First-principles data

formula & symmetry & system & theory & remark & result & lab value \\
\hline
hafnium germanide Hf$_{10}$Ge$_{7}$ & No. 162 & neutral $\mathrm{V_{Ge}}$ (12-fold site), 34-atom simulation cell & HSE06 & - & D(E) averaged from about 0.4 eV below to about 0.4 eV above E$_{F}$ 0.494 states/eV per atom & - \\
intermetallic Y$_{2}$RuCo & - & (110)-oriented film, approximately 7 Å thick, with Fe on the outermost Co sites & PBEsol+DMFT & - & long-time d-shell moment in the paramagnet (maximum over sites) 2.408 μ_B; max. instantaneous d moment 2.609 μ_B & - \\
titanium copper sulfide Ti$_{3}$Cu$_{3}$S$_{8}$ & No. 166 & - & PET-MAD-S 1.6 (machine-learned potential) & - & G$_{Hill}$ 27.04 GPa; Hill-averaged Young's modulus 73.81 GPa; elastic constant C$_{11}$ 139.9 GPa; elastic constant C$_{12}$ 62.40 GPa; elastic constant C$_{13}$ 66.64 GPa; elastic constant C$_{33}$ 147.5 GPa & - \\
ZnSnSSe & No. 156 & - & rVV10 & without LO-TO splitting & highest Γ-point phonon frequency 312 1/cm & - \\
KBH$_{4}$(100) & No. 137 & thickness t = 11.6 Å & SG4 & - & E$_{vac}$ − E$_{VBM}$ 6.28 eV & - \\
barium calcium silver sulfide Ba$_{2}$CaAg$_{2}$S$_{4}$ & No. 12 & neutral $\mathrm{V_{Ag}}$, 36-atom simulation cell & PBEsol & - & mean radial displacement of the defect's first coordination shell (positive outward) -0.030 Å; maximum displacement of a host atom from its unrelaxed position 0.133 Å & - \\
TiPo & No. 194 & $\mathrm{Hf_{Ti}}$, 5.56% Hf substitution & LDA & doubtful: the cells may differ in a second way, such as a distortion that only some of them made, so their differences needn't come from the stated change & D(E) averaged from about 0.4 eV below to about 0.4 eV above E$_{F}$ 0.955 states/eV per atom & - \\
AuCu7Sn8 & P-3m1 & neutral Sn vacancy (site 3 of 4), 48-atom cell & PBEsol & - & D(E) averaged from about 0.4 eV below to about 0.4 eV above E$_{F}$ 0.343 states/eV per atom & - \\
manganese silicide Mn$_{8}$Si & No. 139 & neutral $\mathrm{Si_{Mn}}$ (next to 11 Mn and 1 Si), 27-atom simulation cell & PBEsol & doubtful: two programs disagree under PBEsol & D(E) averaged from about 0.4 eV below to about 0.4 eV above E$_{F}$ 1.165 states/eV per atom; total magnetization of the cell 1.835 μ_B & - \\
intermetallic MgCe$_{2}$Cu$_{2}$ & No. 127 & $\mathrm{Ag_{Mg}}$, substituted fraction x = 1/6 & PBEsol+SOC & doubtful & total magnetization of the cell 2.257 μ_B; largest local magnetic moment (spin contribution) 0.182 μ_B; maximum absolute local orbital moment 0.141 μ_B & - \\
Pb2SeTe & P2/m & Sb substituting for Se (site 2 of 2), 1 in 6 & HSE06 & doubtful: the cells may differ in a second way, such as a distortion that only some of them made, so their differences needn't come from the stated change & calculated largest gap near E$_{F}$ 0.788 eV & undoped PbSe0.5Te0.5 (alloy, Fm-3m): band gap 0.3 eV (300 K, optical gap) \\
intermetallic Ti$_{4}$CuGa$_{5}$(101) & No. 83 & thickness t = 13.1 Å & HSEsol & doubtful: it includes the strain energy of another functional's geometry & E$_{surf}$ 2.37 J/m2 & - \\
CaHOF & No. 31 & - & r2SCAN & - & average volume per atom 12.1 Å³ per atom & - \\
CaAgF3 & R3c & - & DD-RSH-CAM & - & calculated largest gap near E$_{F}$ 7.796 eV; calculated energy gap between occupied and unoccupied states 7.796 eV & - \\
zirconium gold nitride Zr₃AuN & Pm-3m, No. 221 & - & r2SCAN & - & average volume per atom 17.6 Å³ per atom & - \\
strontium nickel fluoride SrNiF$_{4}$ & - & (010)-oriented film, film thickness ~7 Å, plane indexed on the ordered lattice, Br replacing the outermost F atoms & BEEF-vdW & - & largest local magnetic moment (spin contribution) 1.621 μ_B & - \\
Ca2VIr3 & P63/mmc & (10-10) surface, 4.7 Å film & HSE06 & - & D(E) averaged from about 0.2 eV below to about 0.2 eV above E$_{F}$ 0.639 states/eV per atom & - \\
Ag$_{2}$GeTe$_{3}$(110) & No. 36 & thickness t = 19.8 Å & HSE06 & - & calculated minimum direct band gap 1.003 eV & - \\
intermetallic CrMn$_{2}$Ni & No. 123 & - & PET-OMat-S (machine-learned potential) & - & bulk elastic modulus 70 GPa & - \\
BeZn3Se4 & R3m & - & HSE06 & - & calculated minimum direct band gap 2.757 eV & - \\
Si$_{4}$C$_{3}$Ge & No. 25 & $\mathrm{N_{C}}$ (site 2 of 2), 8.33% N substitution & LDA & doubtful: the cells may differ in a second way, such as a distortion that only some of them made, so their differences needn't come from the stated change & D(E) averaged from about 0.4 eV below to about 0.4 eV above E$_{F}$ 0.093 states/eV per atom & - \\
lithium iron oxide LiFeO$_{3}$ & No. 1 & $\mathrm{Ru_{Fe}}$ (site 2 of 2), substituted fraction x = 1/6 & r2SCAN & not the ground state & unit-cell parameter a 4.798 Å; b-axis length 4.864 Å; c lattice constant 5.111 Å; mean dopant–neighbour distance over the 6 closest atoms 1.915 Å; volumetric strain based on volume per atom 2.900 % & - \\
silver chromium titanium selenide Ag$_{2}$Cr$_{2}$TiSe$_{6}$ & No. 162 & (10$\bar{1}$1) slab, thickness t = 8.3 Å & r2SCAN & - & E$_{vac}$ − E$_{VBM}$ 5.43 eV & - \\
intermetallic NbAu$_{2}$ & No. 191 & $\mathrm{Sn_{Nb}}$, substituted fraction x = 1/9 & TASK & - & D(E) averaged from about 0.4 eV below to about 0.4 eV above E$_{F}$ 0.431 states/eV per atom & - \\